{"compound": "tetragonal RuWN", "space_group": "P4/nmm", "system": "(100) surface plane, 5.6 Å film", "method": "r²SCAN", "surface energy σ [J m⁻²]": 2.4}
{"compound": "monoclinic Ge₂Sb₂Te₅", "space_group": "Cm", "system": "(010) surface plane, 9.2 Å film", "method": "PBEsol", "vacuum work function [eV]": 4.6, "measured": "Ge2Sb2Te5 (metastable rock salt, Fm-3m): work function 5.1 eV (film, (111) face, laser photoemission)"}
{"compound": "cubic ordered Cd₀.₅Zn₀.₅In₂O₄", "space_group": "F4̄3m", "system": "neutral Zn on the In site (ZnIn), 28-atom cell, from the pure elements", "method": "PBE+D3(BJ)", "remark": "doubtful: it includes the strain energy of another functional's geometry", "formation energy E_f [eV]": 2.3}
{"compound": "MgBe3O4", "space_group": "Cm", "system": "(010) surface, 7.1 Å film", "method": "PBE", "E_vac − E_CBM [eV]": 1.9}
{"compound": "ordered W₀.₅Mo₀.₅Te₁.₅S₀.₅", "system": "two-dimensional structure", "method": "CHGNet 0.3.0 (machine-learned potential)", "E_mix (reference: WMoS₄ and WMoTe₄ sheets of the same type) [meV atom⁻¹]": 35.33}
{"compound": "epsilon-TaN", "space_group": "P6̄2m", "system": "(101̄0) surface plane, 15.1 Å film", "method": "PBE", "surface energy σ [J m⁻²]": 3.3}
{"compound": "orthorhombic Ta₂NbV₂C₅", "space_group": "Immm", "system": "(001) surface plane, 15.3 Å film", "method": "revPBE", "remark": "doubtful: it includes the strain energy of another functional's geometry", "surface energy σ [J m⁻²]": 3.3}
{"compound": "K2MnTe2", "space_group": "C2/c", "system": "Ag substituting for Mn, 1 in 6", "method": "PBE", "length of lattice vector a [Å]": 10.25, "unit-cell edge length b [Å]": 14.32, "c [Å]": 7.012, "mean distance between the dopant and its 4 nearest neighbours [Å]": 2.873, "atomic volume change ΔΩ/Ω0 [%]": -0.329}
{"compound": "tetragonal PbSiGe₂", "space_group": "I4̄2d", "method": "PET-OMAD-S (machine-learned potential)", "volume [Å³/atom]": 26}
{"compound": "trigonal Ti₃CN₂", "space_group": "P3̄m1", "system": "neutral interstitial B (Bᵢ), 24-atom cell", "method": "r²SCAN", "electronic DOS in a window of about ±0.4 eV centered on the Fermi energy [states/eV per atom]": 0.322}
{"compound": "tetragonal ordered In₀.₂₅Al₀.₇₅As", "space_group": "P4̄m2", "method": "PBE", "length of lattice vector a [Å]": 4.130, "c [Å]": 11.69}
{"compound": "tetragonal MoWN", "space_group": "I4₁md", "system": "(110) surface plane, 7.5 Å film", "method": "PBE", "remark": "doubtful: it includes the strain energy of another functional's geometry", "surface energy σ [J m⁻²]": 2.7}
{"compound": "rutile VO₂", "system": "(100) surface plane, 6.8 Å film", "method": "r²SCAN", "average nearest-neighbor distance ⟨dNN⟩ [Å]": 1.832, "separation of the film's two opposite outermost atomic planes [Å]": 6.464, "smallest interatomic separation [Å]": 1.774}
{"compound": "Ga2Te5", "space_group": "I4/m", "system": "neutral Te vacancy (3-fold site), 28-atom cell, Te-rich", "method": "r²SCAN", "formation energy E_f [eV]": 2.2}
{"compound": "epsilon-InSe", "system": "two-dimensional structure, 2 layers", "method": "PBE0@PBE", "E_vac − E_VBM [eV]": 6.3}
{"compound": "TiO2", "space_group": "P6222", "system": "(10-11) surface, 7.8 Å film", "method": "PBE", "remark": "doubtful: it includes the strain energy of another functional's geometry", "surface energy σ [J m⁻²]": 0.3, "measured": "TiO2 (rutile, P42/mnm): mean surface energy 2.2 J/m² (surface enthalpy)"}
{"compound": "trigonal Ga₉In₂AlSe₁₂", "space_group": "P31m", "method": "PBE+D3(BJ)", "calculated bandgap [eV]": 0.8}
{"compound": "ZrNbP", "space_group": "Pnma", "system": "(001) surface, 4.1 Å film", "method": "PBEsol", "average nearest-neighbor distance ⟨dNN⟩ [Å]": 2.539, "separation of the film's two opposite outermost atomic planes [Å]": 2.512, "smallest interatomic separation [Å]": 2.498}
{"compound": "monoclinic Al₆AsP₂Sb₃", "space_group": "Cm", "method": "PBE", "directionally averaged hole effective mass (harmonic mean) [m₀]": 0.212, "polycrystalline shear modulus in the Voigt-Reuss-Hill approximation [GPa]": 34.83, "E_Hill [GPa]": 87.45, "largest normal-mode wavenumber at the simulation cell's Brillouin-zone center [cm^-1]": 395.1, "mixing energy relative to Al₂AsSb and Al₂PSb in the R3m structure [meV atom⁻¹]": -0.394}
{"compound": "monoclinic ordered Li₂HfMo₀.₅W₀.₅O₆", "space_group": "C2", "method": "PBE", "avg. distance from Mo to its 6 NNs [Å]": 1.939, "avg. distance from W to its 6 NNs [Å]": 1.946}
{"compound": "AlB2-type VB₂", "method": "r²SCAN", "electronic DOS in a window of about ±0.4 eV centered on the Fermi energy [states/eV per atom]": 0.362}
{"compound": "LaScAl2O6", "space_group": "Imm2", "system": "(100) surface, 10.6 Å film", "method": "PBEsol", "remark": "doubtful: the cells may differ in a second way, such as a distortion that only some of them made, so their differences needn't come from the stated change", "E_vac − E_VBM [eV]": 5.6}
{"compound": "trigonal BiSbTe₂", "space_group": "P3m1", "system": "Pb on the Sb site (PbSb) (site 3 of 3), 1 in 9", "method": "PBE", "remark": "doubtful: it includes the strain energy of another functional's geometry", "substitution energy [eV]": 0.3}
{"compound": "rhombohedral Hg₂AsI", "space_group": "R3m", "method": "LDA", "electronic DOS in a window of about ±0.2 eV centered on the Fermi energy [states/eV per atom]": 0.099}